- BaPd2Zn5 (Immm, No. 71): PET-OMat-S (machine-learned potential) Hill shear modulus 18.04 GPa, Hill-averaged Young's modulus 46.34 GPa, isotropic Poisson ratio (VRH) 0.285, aggregate compressional wave velocity VP 2.953 km s⁻¹, isotropic aggregate VS 1.620 km s⁻¹, elastic-constant Debye temperature TD 196.6 K
- cobalt monoboride (CoB) (Pnma, No. 62), +3% shear strain between [100] and [010]: DFT-PBEsol calculated energy band gap 0.00 eV [observed: unstrained CoB (Pnma): band gap 0 eV (a metal, no gap)]
- Al3In3P2N3Sb (Pmm2, No. 25), +0.5% biaxial strain in the (100) plane: DFT-PBEsol mean atomic volume 18.3 Å³/atom
- ordered PtS0.5Se1.5, two-dimensional (2D) nanosheet: DFT-PBEsol enthalpy of formation -0.37 eV atom⁻¹
- FePt7Si2 (I4/mmm): DFT-PBEsol enthalpy of formation -0.51 eV atom⁻¹
- Nb3Ta2Mo2 (R-3m, No. 166), on the lattice of Nb3Ru2Mo2: PET-OMAD-S (machine-learned potential) incompressibility 250 GPa
- hexagonal gadolinium sesquioxide, +1.5% biaxial strain in the (10-10) plane: hybrid DFT (HSE06) (remark: doubtful: the k-points may have missed a band edge, or a crossing of bands) calculated energy band gap 5.52 eV [observed: unstrained Gd2O3 (bixbyite, Ia-3): band gap 5.3 eV]
- TiZnSn (P6_3/mmc, No. 194), on the lattice of TiZnAl: r2SCAN+D3(BJ)-ATM mean density of states in a window of roughly ±0.2 eV centred on EF 0.972 states/eV per atom
- Tl4MnHfF12 (R-3m, No. 166), at 6 GPa: LAK net magnetization 0.17 μB/atom
- C6H8N10O10 (P-1, No. 2), at 3 GPa: HSE06+D3 maximum first-shell bond length around hydrogen 1.027 Å, volume change -11.26 %
- Eu2Co3RuSi4 (C222, No. 21): DFT (r2SCAN) mean density of states in a window of roughly ±0.2 eV centred on EF 0.808 states/eV per atom, spin polarisation of the electronic states near the Fermi level 55.73 %, largest on-site spin moment 6.708 μB
- TaIr2Co (Ama2): DFT-PBEsol (remark: without LO-TO splitting) highest phonon wavenumber at q = 0 (without LO–TO splitting) 241 cm-1
- ZrRhGa (P-62m, No. 189): SevenNet-l3i5 (machine-learned potential) enthalpy of formation -0.83 eV atom⁻¹
- tetragonal SrHfO3 (I4/mcm): optB88-vdW mean atomic volume 13.7 Å³/atom
- VHg (Pm-3m, No. 221): DFT-PBEsol (remark: not the ground state) enthalpy of formation 0.43 eV atom⁻¹
- ordered Si0.5Sn0.5 (I-4, No. 82), -1.6% biaxial strain in the (001) plane: DFT (LDA) directional harmonic mean hole mass ⟨1/mh*⟩⁻¹ 0.101 m_e
- Ta2Co2Al (P4/mbm, No. 127): DFT (r2SCAN) mean density of states in a window of roughly ±0.2 eV centred on EF 0.589 states/eV per atom
- Nb3CrAl2Ge2 (P3m1): MS0 (remark: not the ground state; doubtful) mean atomic volume 16.6 Å³/atom
- V8Ga4BC3 (R3m, No. 160), -0.8% biaxial strain in the (0001) plane: PET-MAD-S 1.6 (machine-learned potential) elastic strain energy 1.262 meV atom⁻¹, avg. in-plane stress (+ = tension) -2.172 GPa
- TiRh3 (Pm-3m, No. 221), +3.6% biaxial strain in the (110) plane: DFT (r2SCAN) mean atomic volume 14.7 Å³/atom [observed: unstrained TiRh3 (Pm-3m): volume 13.96 Å³/atom (diffraction)]
- Sc4SnBiTe2 (P2/m, No. 10): MACE-MPA-0 (machine-learned potential) Hill shear modulus 34.38 GPa, Hill-averaged Young's modulus 86.48 GPa, isotropic Poisson ratio (VRH) 0.258, aggregate compressional wave velocity VP 4.174 km s⁻¹, isotropic aggregate VS 2.385 km s⁻¹, elastic-constant Debye temperature TD 265.7 K
- Cr3Te4 (R-3, No. 148): hybrid DFT (HSE06) calculated energy band gap 0.00 eV
- Fe3ZnGe2 (P6/mmm, No. 191): PET-OMat-S (machine-learned potential) mean atomic volume 14.6 Å³/atom
- FeAg3F7 (Cmmm): SevenNet-0 (machine-learned potential) (remark: without LO-TO splitting) highest phonon wavenumber at q = 0 (without LO–TO splitting) 413 cm-1
- CuAl3As2Te2 (P-4m2): DD-RSH-CAM calculated minimum direct band gap 1.736 eV
- Sc6SeTe8 (P3m1, No. 156), -1% biaxial strain in the (0001) plane: rev-vdW-DF2 calculated energy band gap 0.17 eV
- cesium trichlorocobaltate(II) (CsCoCl3) (P6_3/mmc, No. 194), +0.75% biaxial strain in the (0001) plane: HSE03 net magnetization 0.60 μB/atom
- orthorhombic tridymite (silicon(IV) oxide) (C222_1, No. 20), +2% uniaxial strain along [100]: DFT-PBEsol mean atomic volume 15.8 Å³/atom [observed: unstrained SiO2 (C2221): volume 15.08 Å³/atom (diffraction)]
- Hf6SnBi2 (P-62m, No. 189), +3% uniaxial strain along [0001]: r2SCAN+D3(BJ) mean density of states in a window of roughly ±0.2 eV centred on EF 0.344 states/eV per atom
- TiReFe4 (F-43m, No. 216): PET-OMat-S (machine-learned potential) mean atomic volume 12.2 Å³/atom
- AuZnGa2 (Cmcm, No. 63): DFT-PBEsol incompressibility 90 GPa
- Ti8Fe6IrRh (I4/mmm, No. 139): DFT-PBEsol incompressibility 210 GPa